Calculated properties

| compound | symmetry | system | method | remark | result | experiment |
|---|---|---|---|---|---|---|
| SnGeN2 | Ima2 | (010) surface, 11.7 Å film | HSE06 hybrid DFT | - | calculated minimum direct energy gap 1.720 eV | - |
| MoSeTe | P-3m1 | 2D slab, thickness of 3 layers | HSE06@PBE | doubtful | IP 5.0 eV | - |
| Al6Ga3In2ScP12 | P1 | - | DFT (PBE) | doubtful: it includes the strain energy of another functional's geometry | E_form -0.5 eV atom⁻¹ | - |
| wolframite-type TaScO4 | - | Ca_{Sc}, site fraction 1/4 | HSE06 hybrid DFT | - | calculated largest energy gap near the Fermi level 4.995 eV; calculated ε(lowest unoccupied) − ε(highest occupied) 0.467 eV; total magnetic moment per cell 1 μB; maximum local spin moment 0.331 μB | - |
| TiZr2HfSO7 | C2 | - | DFT (PBEsol) | doubtful | harmonic mean of the directional hole effective masses 1.287 m0 | - |
| NbCrSe4 | Pmn2_1 | 2D slab, thickness of 2 layers | DFT (PBE) | - | density of states N(E) averaged over approximately EF ± 0.2 eV 0.357 states/eV per atom; spin polarisation in the vicinity of the Fermi level 9.64 %; maximum local spin moment 2.879 μB | - |
| Ca6As2Cl3Br3 | P-4m2 | I_{Cl} (site 2 of 2), site fraction 1/6 | SevenNet-l3i5 (machine-learned potential) | - | ΔE_sub 1.2 eV | - |
| MoZrN2 (11-20) surface | P-6m2 | slab thickness = 8.9 Å | r2SCAN meta-GGA | - | electron work function 3.7 eV | - |
| B27 TiSi | - | - | DFT (PBEsol) | - | unit cell dimension a 6.456 Å; b-axis lattice constant 3.621 Å; c-axis lattice parameter 4.963 Å; volumetric mass density 4.348 g/cm^3; avg. NN distance rNN 2.467 Å; shortest interatomic distance 2.391 Å | a = 6.55, b = 3.64, c = 4.99 Å (published cell of synthetic TiSi, on the paper's own axes), density 4.21 g/cm³ (X-ray) |
| IrRuO4 | Cmmm | biaxial ε∥ = -1.5% on (100) ≡ {110}_tet | r2SCAN meta-GGA | - | density of states N(E) averaged over approximately EF ± 0.4 eV 0.449 states/eV per atom | - |
| PdRh (110) surface | P4/mmm | slab thickness = 7.7 Å | DFT (PBE) | doubtful: it includes the strain energy of another functional's geometry | surface energy 2.0 J/m^2 | - |
| SrBaF4 | R-3m | - | DFT (PBE) | - | compression modulus 58 GPa | - |
| MoC | P6_3/mmc | Sn_{Mo}, site fraction 1/18 | DFT (PBEsol) | - | density of states N(E) averaged over approximately EF ± 0.4 eV 0.357 states/eV per atom | - |
| VGaGe2 | P3m1 | - | DFT (PBE) | - | density of states N(E) averaged over approximately EF ± 0.2 eV 0.708 states/eV per atom | - |
| SnSi4C5 | P3m1 | Sn_{Si}× (site 4 of 4), supercell of 30 atoms | DFT (PBEsol) | - | average nearest-neighbor outward relaxation at the defect site 0.196 Å; greatest distance moved by any host atom 0.198 Å | - |
| CdTe (110) surface | - | slab thickness = 14.0 Å | PBE0@PBE | - | calculated minimum direct energy gap 2.469 eV | bulk CdTe (zincblende, F-43m): band gap 1.56 eV (300 K) |
| Ge5SSe2Te2 (010) surface | Cm | slab thickness = 4.0 Å | revTPSS | - | IP 4.9 eV | - |
| BiSbSe2Te | - | I_{Te} in a sheet, 25% I-doped | PW91 | - | electron work function 4.6 eV | - |
| Al2ScInO6 | P2_1/c | - | DFT (PBEsol) | - | E_form -2.7 eV atom⁻¹ | - |
| MoS2 | - | Ta_{Mo} in a sheet, site fraction 1/12 | HSE06 hybrid DFT | - | IP 6.3 eV | - |
| Zn2MgO3 | Cmc2_1 | N_{O} (site 2 of 3), 16.7% N-doped | PBE+D3(BJ) | doubtful: the moment doesn't fit the electron count, so bands are partly filled on this k-mesh | total magnetic moment per cell 0.714 μB; maximum local spin moment 0.165 μB | - |
| Zr3HfCN3 | Amm2 | N_{C}×, 32-atom supercell, elemental reference states | DFT (PBE) | doubtful: it includes the strain energy of another functional's geometry | E_f -1.6 eV | - |
| SnKAs (10-10) surface | P6_3mc | slab thickness = 14.2 Å | DFT (PBEsol) | doubtful: the cells may differ in a second way, such as a distortion that only some of them made, so their differences needn't come from the stated change | surface energy 0.6 J/m^2 | - |
| Ta4Si3C | Pm-3m | - | DFT (PBE) | - | volumetric mass density 10.89 g/cm^3; avg. NN distance rNN 2.500 Å; unit cell dimension a 5.001 Å; average nearest-neighbor distance around C (CN = 6) 2.500 Å; average nearest-neighbor distance around Si (CN = 6) 2.500 Å | - |
| HfTiCN | R3m | N_{C}×, 28-atom supercell, elemental reference states | DFT (PBEsol) | - | E_f -2.0 eV | - |
| Al2GeSiO7 | Cm | Fe_{Si}, site fraction 1/4 | r2SCAN+rVV10 | doubtful: it includes the strain energy of another functional's geometry | ΔE_sub 6.6 eV | - |
| Mn2BaP2 | I4/mmm | - | DFT (PBEsol) | - | unit cell dimension a 3.751 Å; c-axis lattice parameter 12.61 Å; volumetric mass density 5.788 g/cm^3; avg. NN distance rNN 2.451 Å; shortest interatomic distance 2.245 Å | - |
| chalcopyrite CuGaSe2 | I-42d | (110) surface, 5.9 Å film | MS2 | - | IP 5.4 eV | - |
| Fe3C | - | (100)-oriented film, thickness of about 8 Å, with substitution of the outermost Fe by Ru | revPBE | - | electron work function 3.8 eV | - |
| Al2Co2Ti (110) surface | I4mm | slab thickness = 4.0 Å | DFT (PBEsol) | - | calculated VBM–CBM gap 0.0 eV | - |
| TaW2N3 | Pm | - | r2SCAN meta-GGA | - | unit cell dimension a 2.884 Å; b-axis lattice constant 2.889 Å; c-axis lattice parameter 7.646 Å; volumetric mass density 15.67 g/cm^3; avg. NN distance rNN 2.201 Å; average nearest-neighbor distance around N (CN = 6) 2.206 Å | - |
| InBNP | P3m1 | (11-20) surface, 5.1 Å film | DFT (PBE) | - | calculated minimum direct energy gap 0.602 eV | - |